Calculated properties

- Mg2Cd5ZnS8 (Cm): hybrid DFT (HSE06) lattice constant a 15.06 Å, lattice constant b 4.083 Å, lattice constant c 14.17 Å
- hafnium chromium boride (Hf2CrB6) (P6/mmm), (10-10) surface, 9.2 Å slab: hybrid DFT (HSE06) (remark: doubtful) work function 4.32 eV
- TiNb2Si2 (P4/mbm): vdW-DF2 (remark: doubtful: it includes the strain energy of another functional's geometry) energy of formation -0.47 eV/atom
- C2Sn2Ta3Ti (P3m1): PET-OMat-S (machine-learned potential) elastic constant C44 92.23 GPa, Poisson's ratio (Hill average) 0.283, longitudinal speed of sound in a polycrystal 4.810 km/s, transverse speed of sound in a polycrystal 2.647 km/s, elastic Debye temperature 351.6 K
- hafnium silver germanide (HfAgGe2) (P4/nmm), (100) surface, 9.6 Å slab: DFT-PBEsol surface energy 1.69 J/m2
- Ba2FN (R-3m): hybrid DFT (HSE06) calculated band gap 1.91 eV
- CN2Zn (I-42d): hybrid DFT (HSE06) lattice constant a 8.950 Å, lattice constant c 5.367 Å, density 3.257 g/cm³, mean distance to the nearest neighbour 1.413 Å, shortest distance between two atoms 1.219 Å; vs measured: a = 8.805, c = 5.433 Å (single crystal, 293 K, single-crystal X-ray diffraction)
- intermetallic Mg4Pt2Ag (R-3m), (10-11) surface, 11.5 Å slab: hybrid DFT (HSE06) (remark: doubtful: it includes the strain energy of another functional's geometry) surface energy 1.22 J/m2
- Zr3TaSe8 (C2/m): rVV10 density of states within about 0.4 eV of the Fermi level 0.342 states/eV per atom
- CN2TiZr2 (P3m1), Ta_Zr (next to 3 C and 3 N), 1 of 8 replaced: TM density of states within about 0.4 eV of the Fermi level 0.337 states/eV per atom
- indium gallium aluminum phosphide (In2GaAlP4) (Pm), V_P^0 (site 3 of 8), 32-site supercell: hybrid DFT (HSE06) calculated widest gap near the Fermi level 0.759 eV, calculated gap between filled and empty levels 0.000 eV; vs measured: undoped Al0.25Ga0.25In0.5P (alloy, F-43m): band gap 2.25 eV (disordered alloy, at direct-indirect crossover composition)
- intermetallic HfZn3Al2Ga (C2/m): hybrid DFT (HSE06) longitudinal speed of sound in a polycrystal 4.898 km/s, transverse speed of sound in a polycrystal 2.901 km/s, elastic Debye temperature 363.3 K
- WC-type SeZr, (11-20) surface, 15.9 Å slab: DFT (r2SCAN) surface energy 1.54 J/m2
- strontium iron rhodium arsenide (SrFeRhAs2) (I-4m2), V_Sr^0, 25-atom cell, μi = μi(pure element): PET-OMat-S (machine-learned potential) defect formation energy 2.29 eV
- AlAsGa4P4 (I-4m2), (100) surface, 7.8 Å slab: r2SCAN+D3(BJ) (remark: doubtful: it includes the strain energy of another functional's geometry) surface energy 1.03 J/m2
- gold tin antimonide (AuSnSb) (P3m1), V_Au^0, 27-atom cell, μi = μi(pure element): r2SCAN+SOC (remark: doubtful: it includes the strain energy of another functional's geometry) defect formation energy 0.82 eV